First-principles data

compound  space group  case  experimental value  functional  remark  result
Ta2RuV2N5  P3m1  -  -  r2SCAN+SOC  -  ΔHf -0.84 eV/atom
monoclinic Ba2CaNbO6  #12  ε = -4.5% along [100], all other strain components zero  -  PET-MAD-S 1.6 (machine-learned potential)  without LO-TO splitting  highest-frequency Γ mode without LO–TO splitting 791 1/cm
Li3ReO4  I-42m  at 5 GPa  -  SCAN  -  volume 10.0 Å^3/atom
orthorhombic Ni2Sn  #59  -  -  HSE06 hybrid DFT  doubtful: it includes the strain energy of another functional's geometry  ΔHf -0.11 eV/atom
rhombohedral Ca2Pt3Zn  #166  -  -  HSE06 hybrid DFT  -  elastic stiffness c33 195.3 GPa; elastic stiffness c44 36.08 GPa; Poisson's ratio (Voigt–Reuss–Hill average) 0.304; longitudinal wave speed cL in a polycrystal 4.136 km s⁻¹; speed of sound (shear waves, polycrystal) 2.195 km s⁻¹; θD from the mean sound velocity 275.8 K
rhombohedral BaCa3Ge8  #155  uniaxially strained by -4.5% along [0001]  -  r2SCAN meta-GGA  -  length of lattice vector a 9.646 Å; c-axis length 10.77 Å; calculated density 4.813 g cm⁻³; mean distance to the closest neighbouring atom 2.692 Å; shortest Ge–neighbor distance in the first coordination shell 2.474 Å; maximum first-shell bond length around germanium 2.496 Å
InAlP2  P-4m2  at 0.5 GPa  -  r2SCAN meta-GGA  -  volume 22.9 Å^3/atom
tetragonal LaZn2Al2  #123  -  -  optPBE-vdW  without LO-TO splitting  highest-frequency Γ mode without LO–TO splitting 281 1/cm
BaTiRuAs2  I-4m2  -  -  r2SCAN meta-GGA  -  electrical resistivity at 300 K 51.5 μΩ-cm
orthorhombic MoCuAl  #69  at the lattice parameters of RuCuAl  -  r2SCAN meta-GGA  -  DOS within ~0.2 eV of EF 0.441 states/eV per atom; orientationally averaged unscreened plasma frequency 4.018 eV; ⟨ρλ⟩ (orientational average) 14.85 10⁻¹⁶ Ω m²
Ti2Ge  P4/nmm  -  -  vdW-DF2  -  volume 17.4 Å^3/atom
trigonal CaRhO6I  #149  -  -  DFT (PBEsol)  -  lowest ω_opt(Γ) (< 0 if imaginary) 170.2 1/cm; mean high-frequency relative permittivity 6.101; direction-averaged n(0) 2.470; optical birefringence (extraordinary minus ordinary) -0.830
tetragonal Ba2AlO3Br  #129  -  -  MACE-MPA-0+D3(BJ) (machine-learned potential)  without LO-TO splitting  highest-frequency Γ mode without LO–TO splitting 695 1/cm
alpha-diplatinum silicide  -  -  volume 15.49 Å³/atom (diffraction)  DFT (PBEsol)  -  volume 15.3 Å^3/atom
tetragonal SrIr2In2  #139  -  -  DFT-LDA  -  volume 21.6 Å^3/atom
tetragonal cadmium germanium nitride  #122  biaxially strained by +0.8% in the (001) plane  -  HSE06 hybrid DFT  -  theoretical direct band gap 1.999 eV
tetragonal CuGa3P2Se2  #115  -  -  HSE06 hybrid DFT  -  ΔHf -0.57 eV/atom
GaGe2SbSe5  P3m1  on the lattice of ScGe2SbSe5  -  r2SCAN+rVV10  without LO-TO splitting  highest-frequency Γ mode without LO–TO splitting 244 1/cm
orthorhombic Hf2NbRh6Zn3  #71  uniaxially strained by -0.75% along [010]  -  DFT (PBEsol)  -  lowest ω_opt(Γ) (< 0 if imaginary) 72.95 1/cm
tetragonal Sr2MnO2Cl2  #139  uniaxially strained by -1.6% along [001]  -  DFT (PBEsol)  -  DOS within ~0.2 eV of EF 0.324 states/eV per atom; near-EF spin polarization -72.05 %; highest spin magnetic moment among all atomic sites 3.491 μB; total energy per atom referenced to zero strain 1.038 meV per atom; uniaxial normal stress (compression negative) -1.189 GPa
Li2Ga2S3Se  C2  -  -  HSE06 hybrid DFT  -  theoretical VBM–CBM gap 3.89 eV
tetragonal Ta2VC3  #123  -  -  HSE06 hybrid DFT  -  DOS within ~0.4 eV of EF 0.325 states/eV per atom
tetragonal MgZr4Ag  #123  -  -  DFT (PBEsol)  -  DOS within ~0.2 eV of EF 0.949 states/eV per atom; G_VRH 29.58 GPa; Young's modulus (Voigt–Reuss–Hill average) 78.27 GPa; elastic stiffness c11 121.3 GPa; elastic stiffness c12 29.57 GPa; elastic stiffness c13 66.11 GPa
rhombohedral AuInO2  #166  -  -  SevenNet-0 (machine-learned potential)  -  volume 15.4 Å^3/atom
cubic BaPt4Cd  #216  -  -  SCAN+rVV10  -  DOS within ~0.2 eV of EF 0.705 states/eV per atom
hexagonal InGaAlN3  #186  -  -  PET-OMat-S (machine-learned potential)  -  volume 12.8 Å^3/atom
tetragonal Zr4V4SiGe3  #107  -  -  PET-MAD-S 1.6 (machine-learned potential)  -  lowest ω_opt(Γ) (< 0 if imaginary) 110.6 1/cm
PdZnF4  I-4  -  -  DFT (PBEsol)  -  lowest ω_opt(Γ) (< 0 if imaginary) 107.5 1/cm
orthorhombic CdIn2GeSb2As2  #42  -  -  DFT (PBEsol)  -  speed of sound (shear waves, polycrystal) 2.008 km s⁻¹; θD from the mean sound velocity 216.0 K
orthorhombic Au4CuGa  #65  -  -  SCAN+rVV10  -  DOS within ~0.2 eV of EF 0.316 states/eV per atom
trigonal SrZn2P2  #164  -  a = 4.1 Å (powder, Guinier X-ray diffraction)  r2SCAN meta-GGA  -  calculated density 4.539 g cm⁻³; mean distance to the closest neighbouring atom 2.572 Å; length of lattice vector a 4.081 Å; c-axis length 7.110 Å; average nearest-neighbor distance at the 4-coordinate P site 2.466 Å
orthorhombic PtCuAl2  #67  -  -  DFT (PBEsol)  -  DOS within ~0.2 eV of EF 0.207 states/eV per atom; G_VRH 74.93 GPa; Young's modulus (Voigt–Reuss–Hill average) 195.6 GPa; Poisson's ratio (Voigt–Reuss–Hill average) 0.305; longitudinal wave speed cL in a polycrystal 5.307 km s⁻¹; speed of sound (shear waves, polycrystal) 2.810 km s⁻¹